Computed values

Within DFT-PBEsol, Hg4SSe2Te (P-4m2) is found to have a volume of 29.3 Å³/atom.
Within DFT-PBEsol, cubic GaPtMo₆ (Pm3̄) is found to have a shear modulus (Hill average) of 123.4 GPa, a Young's modulus (Hill average) of 321.1 GPa, an elastic constant C11 of 508.6 GPa, an elastic constant C12 of 150.2 GPa, an elastic constant C44 of 95.71 GPa and a Poisson's ratio (Hill average) of 0.301.
LaAg3Al2 (P6/mmm) was studied in r2SCAN-L, where its volume equals 20.4 Å³/atom. In experiments on LaAg3Al2 (P6/mmm), the volume is 20.21 Å³/atom (diffraction).
monoclinic ordered In₀.₂₅Ga₀.₂₅Al₀.₅N (C2/m) (under 2.5 GPa) was studied in revTPSS, where its calculated smallest direct gap equals 2.430 eV.
Within rev-vdW-DF2, rhombohedral SnAu₃Sr₂ (R3̄m) is found to have an energy of formation of -0.64 eV/atom.
Within hybrid DFT (HSE06), triclinic Bi₄MgO₈ (P1̄) (+2% (001) biaxial strain) (remark: without LO-TO splitting) is found to have a top optical phonon of 579 cm-1.
TaV5Pd4 (Cmmm) was studied in r2SCAN+SOC, where its energy of formation equals -0.19 eV/atom.
Cu2IrHg (P4/mmm) (on the lattice of Cu2IrZn) was studied in hybrid DFT (HSE06), where its lowest optical phonon at the zone centre (negative if imaginary) equals 106.7 cm⁻¹.
Within LAK, cubic PdCaTe (F4̄3m) is found to have an energy of formation of -1.11 eV/atom.
tetragonal NiPdGe (P4/nmm) (under uniaxial strain of -1% in the [001] direction) was studied in DFT (r2SCAN), where its resistivity times mean free path, ρλ (along c) equals 30.14 10⁻¹⁶ Ω m², its energy relative to the unstrained cell equals 0.887 meV/atom and its uniaxial stress, positive in tension equals -2.151 GPa.
rhombohedral ordered HgSe₀.₄Te₀.₆ (R3m) was studied in rev-vdW-DF2, where its calculated band gap equals 0.00 eV.
Within rVV10, hexagonal PrHI₂ (P6₃/mmc) is found to have a density of 5.726 g/cm³, a mean distance to the nearest neighbour of 2.818 Å, a lattice constant a of 4.146 Å, a lattice constant c of 15.42 Å and a mean distance from the Pr site to its 3 nearest neighbours of 2.394 Å.
rhombohedral ordered In₀.₆Ga₀.₄N (R3m) was studied in DFT (r2SCAN), where its hole mass (harmonic mean over directions) equals 0.144 m_e.
Within DFT-PBEsol, TaW3 (P4/mmm) is found to have an energy of formation of -0.09 eV/atom.
rock-salt TiC (under uniaxial strain of -0.75% in the [001] direction) was studied in HSE03, where its volume equals 9.9 Å³/atom. When unstrained TiC (Fm-3m) is measured, the volume is 10.13 Å³/atom (diffraction).
HfTiZnIn (P4mm) (+2.4% biaxial strain in the (001) plane) was studied in PBEsol+DMFT, where its largest lasting moment of a d shell in the paramagnet equals 0.501 μB, its largest instantaneous moment of a d shell equals 1.755 μB and its mass enhancement of the quasiparticles equals 1.293.